First-principles data

RuO<sub>2</sub> in P4<sub>2</sub>/mnm (biaxially strained by -0.75% in the (001) plane) was studied in HSE06, where its calculated bandgap equals 0.00 eV. Experiment gives unstrained RuO2 (P42/mnm) a band gap of 0 eV (a metal, no gap).
LuAl<sub>2</sub>Si<sub>2</sub> in P-3m1 (biaxially strained by -1.6% in the (0001) plane) was studied in HSE06 (remark: without LO-TO splitting), where its highest optical phonon frequency at Γ equals 409 cm⁻¹.
ordered CdS<sub>0.4</sub>Se<sub>0.6</sub> in Imm2 was studied in mBJ, where its calculated bandgap equals 2.09 eV.
Within PBEsol, BiFeO<sub>3</sub> in R-3c is found to have a calculated bandgap of 0.00 eV.
HfRuIrAl in F-43m was studied in mTASK (remark: doubtful: the gap is so narrow that the bands may be inverted), where its CBM effective mass equals 0.16 m_e.
Within r²SCAN+SOC, Sr<sub>2</sub>PdCu in R3m ((11-20) biaxial strain, ε<sub>∥</sub> = -3%, ε<sub>⊥</sub> = 0) is found to have a density of states N(E) averaged over approximately E<sub>F</sub> ± 0.2 eV of 0.635 states/eV per atom, an average v<sub>F</sub> of 4.872 10⁵ m/s, a strain energy of 11.38 meV per atom and an average in-plane stress (tensile positive) of -2.020 GPa.
HfInSn in Cmcm was studied in vdW-DF-C09 (remark: doubtful: it includes the strain energy of another functional's geometry), where its formation enthalpy equals -0.24 eV/atom.
ordered Li<sub>0.5</sub>K<sub>1.5</sub>S in P-4m2 was studied in MACE-MPA-0 (machine-learned potential), where its lowest zone-center optical phonon frequency (negative if imaginary) equals -111.2 cm⁻¹.